First-principles data

orthorhombic ScPb2TaO6 (scandium lead tantalum oxide) (Pmm2) by optB88-vdW -> conduction-band effective mass 0.33 m₀
α-CsCl, +0.75% equibiaxial strain in (001) by GW (G0W0 from LDA) -> theoretical minimum direct band gap 7.766 eV [experimental value: unstrained CsCl (Pm-3m): band gap 8.2 eV]
tetragonal ZrGeO4 (I-4m2), at p = 4 GPa by PBE -> cell volume per atom 12.5 Å3/atom [experimental value: ZrGeO4 (I41/a) at ambient pressure: volume 10.41 Å³/atom (diffraction)]
tetragonal ordered AlAs0.8Sb0.2 (I-4m2), +1% equibiaxial strain in (001) by PBEsol -> lowest q = 0 optical phonon frequency ν_opt (minus sign if imaginary) 57.69 cm⁻¹
Heusler AlTaRu2 (Fm-3m) by AM05+SOC -> density of states N(E) averaged over approximately EF ± 0.2 eV 0.037 states/eV per atom
HfSn3Se6S2, sheet, -0.75% biaxial strain in its plane by PBEsol -> elastic strain energy 1.375 meV/atom, average in-plane stress (tensile positive) -0.620 N/m
rhombohedral ordered Mg0.6Zn0.4O (R-3m), -1% uniaxial deformation along [1-100] by PBEsol -> elastic strain energy 0.777 meV/atom, σ_uniaxial (tensile > 0) -2.642 GPa
AuInO2 (P63/mmc) by SevenNet-0 (machine-learned potential) -> cell volume per atom 15.4 Å3/atom
InSbSeTe2, two-dimensional (2D) nanosheet, in the BiSbSeTe2 lattice by HSE06 -> theoretical minimum direct band gap 1.206 eV
HfTiS4 (Pc) by HSE06 -> theoretical minimum direct band gap 1.441 eV
rhombohedral ordered Si0.5Sn0.5 (R3m) by PBEsol -> crystallographic density Dx 4.530 g/cc, ⟨dNN⟩ 2.593 angstrom, a-axis lattice constant 4.234 angstrom, lattice constant c 52.00 angstrom, avg. NN distance at the Sn site (4 neighbors) 2.595 angstrom
trigonal intermetallic Al2Cu (P-3m1), +2% equibiaxial strain in (0001) by PBEsol (remark: doubtful) -> average band velocity magnitude at EF 9.979 10⁵ m/s, elastic strain energy 6.763 meV/atom
monoclinic Cu2InAlO4 (copper indium aluminum oxide) (P2/m), -2.4% equibiaxial strain in (001) by PBEsol+U -> conduction-band effective mass 0.45 m₀
hexagonal GeS (P63mc) by rev-vdW-DF2 -> cell volume per atom 25.2 Å3/atom [experimental value: GeS (Pnma): volume 20.54 Å³/atom (diffraction)]
monoclinic ordered CoGe0.25Si0.75 (P21), +2.4% uniaxial deformation along [010] by r2SCAN -> maximum distance from Co to its first-shell neighbors 2.437 angstrom, average transverse strain -0.826 %
rhombohedral intermetallic NiCu2Al (R-3m) by EAM (force field) -> cell volume per atom 12.8 Å3/atom